First-principles data

1. GaAlPSb in Pmm2, +2% biaxial strain parallel to (010): SCAN0 calculated band gap 1.4 eV
2. Zr2N2O in C2/m: r2SCANh calculated band gap 3.2 eV
3. magnesium cadmium mercury telluride Mg2CdHgTe4 in P3m1, -2% biaxial strain parallel to (0001): HSE06 calculated band gap 1.4 eV
4. Hf4CoSi in I422: HSE06 calculated band gap 0.0 eV
5. calcium copper silicide Ca2Cu3Si in R-3m, at the lattice parameters of Ca2Ir3Si: HISS calculated band gap 0.0 eV
6. yttrium scandium oxide YSc3O8 in Cm: r2SCAN+D3(BJ) calculated band gap 4.0 eV
7. KCP in Cc: HISS+SOC calculated band gap 4.5 eV
8. aluminum phosphide AlP in P42/mnm, +0.5% biaxial strain parallel to (100): HSE06 calculated band gap 2.5 eV [experimental value: unstrained AlP (zincblende, F-43m): band gap = 2.41 eV (300 K, indirect)]
9. YHTeSe in Pm: M08-SO calculated band gap 3.7 eV
10. Ag6S2Se in I4/mmm: PBEsol calculated band gap 0.0 eV
11. zirconium titanium molybdenum nitride ZrTiMo2N2 in Pm: HISS calculated band gap 0.0 eV
12. BeZn3O4 in I-42m: optB86b-vdW+U calculated band gap 2.2 eV
13. SnGeSe4 in C2/m, under biaxial strain of +1.5% in the (100) plane, other dimensions fixed: N12-SX calculated band gap 0.9 eV
14. gold aluminum sulfide AuAlS2 in C2/c, -0.75% biaxial strain parallel to (001): DD-r2SCANH calculated band gap 1.8 eV
15. SnGe5P6 in Cm, external pressure of 3 GPa: HSE06+D3(BJ) calculated band gap 0.0 eV
16. CsCl-type FeSi, external pressure of 9 GPa: HSE06 calculated band gap 0.0 eV [experimental value: FeSi (ε, B20, P213) at ambient pressure: band gap = 0.06 eV]
17. intermetallic Pd2AuAl3 in P4/mmm, at the lattice parameters of Pd2NiAl3: HSE12s calculated band gap 0.0 eV
18. Pb3GeO8 in R-3: HISS+SOC calculated band gap 0.9 eV
19. Al2PAs in P-4m2: HSE06 calculated band gap 1.9 eV
20. chalcopyrite CuGaS2 in I-42d: r2SCAN0 calculated band gap 3.1 eV [experimental value: band gap = 2.4 eV (chalcopyrite)]
21. intermetallic TiNiCuAl in F-43m, under biaxial strain of +1% in the (001) plane, other dimensions fixed: HSE12s calculated band gap 0.0 eV
22. magnesium zinc oxide MgZnO2 in R3m, external pressure of 4 GPa: CAM-B3LYP calculated band gap 6.7 eV [experimental value: Mg0.5Zn0.5O (alloy): band gap = 4.5 eV (film)]
23. wurtzite BN: HSE06 calculated band gap 6.5 eV [experimental value: BN (phase not stated): band gap = 5.9 eV (298 K)]
24. KAg2SbSe3S in Cm: PBEsol calculated band gap 0.3 eV